First-principles data

Formula & Space group & Case & Theory & Result & experimental value \\
\hline
ScBiO₃ & R3c & - & WC & V/N 13.5 Å³/atom & ScBiO3 (C2): volume 13.73 Å³/atom (diffraction) \\
W2SSeTe2 & P3m1 & neutral Se vacancy, 24-atom cell, from the pure elements & r²SCAN+rVV10 & E_form 3.46 eV & - \\
lithium arsenide & P6/mmm & - & HSE06@PBE & calculated E_gap 1.54 eV & - \\
SbPbBiO6 & P312 & neutral Sb interstitial, 27-atom cell & PBE & total magnetic moment per cell 0.926 μB; largest on-site spin moment 0.054 μB & - \\